{"compound": "rhombohedral YTlO₃ (yttrium thallium oxide)", "space_group": "R32", "method": "AM05", "electron effective mass m* [m_0]": 0.27}
{"compound": "rhombohedral SbGa₃P₄", "space_group": "R3m", "method": "PBE+D3(BJ)", "calculated VBM–CBM gap [eV]": 0.00}
{"compound": "LiNbO3-type MgSiO₃", "system": "(0001) in-plane biaxial strain of -2.4%", "method": "DFT-PBE", "remark": "without LO-TO splitting", "ω_max(Γ) [cm^-1]": 845, "expt.": "unstrained MgSiO3 (R-3): highest zone-centre phonon = 802 cm⁻¹ (powder, 293 K, Raman spectroscopy)"}
{"compound": "KNaSn7", "space_group": "P3m1", "system": "on the lattice of KNaPb7", "method": "DFT-PBE", "D(E) averaged from about 0.2 eV below to about 0.2 eV above EF [states/eV per atom]": 0.559}
{"compound": "orthorhombic intermetallic Nb₃Ru₂Al₇", "space_group": "Fmmm", "system": "(100) in-plane biaxial strain of -0.5%", "method": "DFT-PBEsol", "mean atomic volume [Å³ per atom]": 15.2}
{"compound": "orthorhombic InGaAsBi", "space_group": "Pmm2", "method": "DFT-PBE", "mean atomic volume [Å³ per atom]": 31.5}
{"compound": "monoclinic ZrTiN₂ (zirconium titanium nitride)", "space_group": "C2/m", "method": "PET-OMat-S (machine-learned potential)", "mean atomic volume [Å³ per atom]": 11.0}
{"compound": "hexagonal CaAgAs (calcium silver arsenide)", "space_group": "P6̄2m", "method": "PET-OMAD-S (machine-learned potential)", "minimum optical phonon frequency ω_min at the Γ point (imaginary modes negative) [cm^-1]": 75.34}
{"compound": "tetragonal Ba₂RuPbO₆ (barium ruthenium lead oxide)", "space_group": "P4/mmm", "method": "SevenNet-l3i5 (machine-learned potential)", "K0 [GPa]": 107}
{"compound": "B2 IrAl", "method": "DFT-PBEsol", "mean atomic volume [Å³ per atom]": 13.4}
{"compound": "monoclinic PbGeSi₂O₈", "space_group": "Pm", "method": "DFT-PBEsol", "electron effective mass m* [m_0]": 0.29}
{"compound": "HgPbF6", "space_group": "P4/mmm", "method": "PBE+D3", "D(E) averaged from about 0.2 eV below to about 0.2 eV above EF [states/eV per atom]": 0.128}
{"compound": "rhombohedral Na₂TaNbO₆ (sodium tantalum niobium oxide)", "space_group": "R3", "system": "(0001) in-plane biaxial strain of -3%", "method": "HSE06@PBE", "calculated Eg (direct) [eV]": 4.820}
{"compound": "cuprite-type Ag₂O", "method": "DFT-PBE", "unit-cell parameter a [Å]": 4.821, "theoretical density [g/cc]": 6.870, "average nearest-neighbor distance [Å]": 2.087, "expt.": "a = 4.74 Å (C3 (cuprite type), diffraction), density = 7.14 g/cm³ (298 K)"}
{"compound": "monoclinic Sn₄PbGe₃ (tin lead germanide)", "space_group": "Pm", "method": "DFT-PBEsol", "mean atomic volume [Å³ per atom]": 30.8}
{"compound": "monoclinic Zr₅TiN₆ (zirconium titanium nitride)", "space_group": "C2/m", "system": "uniaxial [001] strain of +3%", "method": "DFT (LDA)", "D(E) averaged from about 0.4 eV below to about 0.4 eV above EF [states/eV per atom]": 0.349, "strain energy [meV per atom]": 11.48, "uniaxial stress σ (positive in tension) [GPa]": 11.04}